Calculated properties

Task: estimate the PET-OMAD-S (machine-learned potential) result for defect chalcopyrite ZnGa2Se4 (I-4).
Answer: VRH shear modulus G 26.96 GPa, Young's modulus (Voigt–Reuss–Hill average) 66.29 GPa, stiffness matrix element C11 60.66 GPa, stiffness matrix element C12 27.52 GPa, stiffness matrix element C13 30.66 GPa and stiffness matrix element C33 70.08 GPa

Task: estimate the r2SCAN meta-GGA result for BaC₂Fe₂ (I4/mmm) (ε_biax = -1.5% in the (001) plane).
Answer: ε⊥ (normal to the (001) plane) 1.087 %

Task: estimate the HSE06+BSE result for Cl₆SrTh (R3̄) (shear strain of +2.25% between the [112̄0] and [0001] directions) (remark: doubtful: the k-points may have missed a band edge, or a crossing of bands).
Answer: energy of the first bright exciton 4.916 eV and refractive index at λ = 589 nm from the Bethe–Salpeter equation 1.803

As measured, SrAl2O4 (P21) has an optical gap of 6.5 eV (onset of fundamental absorption in VUV spectra).
Task: estimate the HSE06 hybrid DFT result for SrAl₂O₄ (strontium aluminate) (Ama2).
Answer: calculated direct gap Eg,dir 5.573 eV